MgAu2SiO4 in C2/m by r²SCAN+D3(BJ) (remark: doubtful) -> static dielectric constant 13.0
ZrTl2F6 in P-3m1, (0001) biaxial strain, ε = +1% by HISS -> calculated band gap 6.46 eV
ZnPtZr in Cmcm by SevenNet-l3i5 (machine-learned potential) -> formation energy -0.83 eV/atom
CaS2 in I4/mcm by HSE06+BSE -> refractive index at 589 nm with excitons 2.595
Al2Sc2Y3N7 in R-3m by EV93 -> hole mass (harmonic mean over directions) 0.464 m_e
KLi2F3 in I4/mmm, on the lattice of RbLi2F3 by evGW@r²SCAN -> calculated band gap 12.39 eV
Cu2FeSr3O6 in C2/m, at the lattice parameters of Ca3FeCu2O6 by r2SCAN meta-GGA -> lowest optical phonon at the zone centre (negative if imaginary) 111.9 cm⁻¹
SnNiScLi in F-43m by MACE-MPA-0+D3(BJ) (machine-learned potential) -> shear modulus (Hill average) 76.65 GPa, Young's modulus (Hill average) 186.3 GPa, elastic constant C11 179.8 GPa, elastic constant C12 73.89 GPa, elastic constant C44 98.25 GPa, Poisson's ratio (Hill average) 0.215
Pb4SSe2Te in P4/mmm by DFT (PBEsol) (remark: doubtful: the gap is so narrow that the bands may be crossed or inverted) -> calculated smallest direct gap 0.100 eV
CdBr3 in C2 by DFT (PBEsol) -> formation energy -0.76 eV/atom
Zn5S3SeTe in R3m, +3% biaxial strain in the (10-10) plane by PET-OMat-S (machine-learned potential) -> volume 23.5 Å³/atom
ZrSi2CGe2 in Imm2 by r2SCAN meta-GGA -> lattice constant a 3.186 Å, lattice constant b 3.884 Å, lattice constant c 18.15 Å, density 4.504 g/cm³, mean distance to the nearest neighbour 2.182 Å, shortest distance from Ge to its first shell of neighbours 2.379 Å
InB2As3 in Imm2 by DFT (PBEsol) -> volume 17.5 Å³/atom
BaMnWO6 in P312 by PBEsol+U+SOC -> net magnetic moment 0.33 μB/atom
MgCa2N6C6O6 in R-3 by r2SCAN meta-GGA -> formation energy -1.30 eV/atom
Zr3MoC2N2 in P-6m2 by PET-OMAD-S (machine-learned potential) -> lowest optical phonon at the zone centre (negative if imaginary) 115.9 cm⁻¹
Zn3NiAl4 in P4/mmm by HSE06 hybrid DFT (remark: doubtful: it includes the strain energy of another functional's geometry) -> formation energy -0.13 eV/atom
ordered Hg0.75Zn0.25Se in R3m by r2SCAN meta-GGA (remark: without LO-TO splitting) -> highest zone-center phonon frequency 215 cm-1
AlInZrY in P4mm by DFT (PBEsol) -> volume 22.1 Å³/atom
SrHfF6 in R-3m, on the lattice of SrTiF6 by HSE06+BSE -> binding energy of the lowest direct exciton 2.459 eV, energy of the lowest bright exciton 7.290 eV, refractive index at 589 nm with excitons 1.625
CoBaAsO6 in P312 by HSE06 hybrid DFT -> formation energy -1.48 eV/atom
ordered FeSn0.5Ge0.5 in P4/mmm by PET-OMat-S (machine-learned potential) -> elastic constant C44 34.65 GPa, Poisson's ratio (Hill average) 0.351, longitudinal speed of sound in a polycrystal 4.730 km/s, transverse speed of sound in a polycrystal 2.265 km/s, elastic Debye temperature 316.3 K
CuAg in P-6m2 by HSE06 hybrid DFT -> bulk modulus 102 GPa
HfBi2CaO6 in R3, (0001) biaxial strain, ε = -3.6% by QSGW -> calculated band gap 5.10 eV
AuPS2 in Pm by PBEsol+D3 -> mean electron effective mass 0.38 m_e
Rb3Sc3Te4Se2 in C2/m by PET-MAD-S 1.6 (machine-learned potential) -> bulk modulus 34 GPa
InSbGeTe4 in R3m by LAK -> calculated smallest direct gap 0.725 eV
ZnMo2Ti3 in P4/mmm by DFT-LDA -> calculated band gap 0.00 eV
LiClF2 in P6_3/mmc by evGW0@PBEsol -> calculated smallest direct gap 5.958 eV
AlCaSi in P4/nmm by DFT-LDA -> calculated band gap 0.00 eV; vs experiment: AlCaSi (P-6m2): band gap 0 eV (a metal, no gap)
Pd7Fe2 in Fmmm by DFT (PBEsol) -> calculated band gap 0.00 eV
FrPtH in Cmcm by DFT (PBEsol) -> calculated smallest direct gap 0.429 eV